formula, space group, theory, result, experimental value
TiAl3-type TaNi3, -, GGA-PBEsol, density 12.45 g/cm3; mean nearest-neighbour (NN) spacing 2.536 angstrom; unit-cell edge length a 3.587 angstrom; c-axis lattice parameter 7.402 angstrom; mean Ni-site bond distance (CN = 12) 2.563 angstrom, "a = 3.627, c = 7.455 Å (D022)"
hexagonal TaSbS2, P-6m2, r²SCAN, density 7.295 g/cm3; mean nearest-neighbour (NN) spacing 2.544 angstrom; unit-cell edge length a 3.346 angstrom; c-axis lattice parameter 8.610 angstrom; mean Sb-site bond distance (CN = 2) 2.766 angstrom, -
trigonal Ba3Zn2Cd, P-3m1, GGA-PBEsol, density 5.457 g/cm3; mean nearest-neighbour (NN) spacing 3.482 angstrom; unit-cell edge length a 5.732 angstrom; c-axis lattice parameter 7.008 angstrom; average distance from Cd to its 8 nearest neighbors 3.525 angstrom; average distance from Zn to its 8 nearest neighbors 3.500 angstrom, -
PtAg3, Pmmm, GGA-PBEsol, density 13.37 g/cm3; mean nearest-neighbour (NN) spacing 2.804 angstrom; unit-cell edge length a 2.815 angstrom; lattice parameter b 4.040 angstrom; c-axis lattice parameter 5.666 angstrom; mean Ag-site bond distance (CN = 12) 2.837 angstrom, -
B1 CdTe, -, GGA-PBEsol, density 7.354 g/cm3; mean nearest-neighbour (NN) spacing 3.003 angstrom; unit-cell edge length a 6.007 angstrom; mean Cd-site bond distance (CN = 6) 3.004 angstrom, "CdTe (cubic, F-43m): density 5.86 g/cm³"
tetragonal TlGaSe2, I4/mcm, r²SCAN, density 6.724 g/cm3; mean nearest-neighbour (NN) spacing 2.637 angstrom; unit-cell edge length a 8.131 angstrom; c-axis lattice parameter 6.456 angstrom; mean Ga-site bond distance (CN = 4) 2.440 angstrom, "density 6.72 g/cm³ (TlSe type, high-pressure form II, directly measured density), a = 8.053, c = 6.417 Å"
trigonal Au2CuIn, P3m1, GGA-PBEsol, density 13.97 g/cm3; mean nearest-neighbour (NN) spacing 2.711 angstrom; unit-cell edge length a 3.012 angstrom; c-axis lattice parameter 8.659 angstrom; mean Cu-site bond distance (CN = 12) 2.837 angstrom, -
RbTlO2, R-3m, GGA-PBEsol, density 8.047 g/cm3; mean nearest-neighbour (NN) spacing 2.454 angstrom; unit-cell edge length a 3.481 angstrom; c-axis lattice parameter 18.99 angstrom; mean Rb-site bond distance (CN = 6) 2.824 angstrom, "a = 3.458, c = 19.14 Å (CsCl2I type)"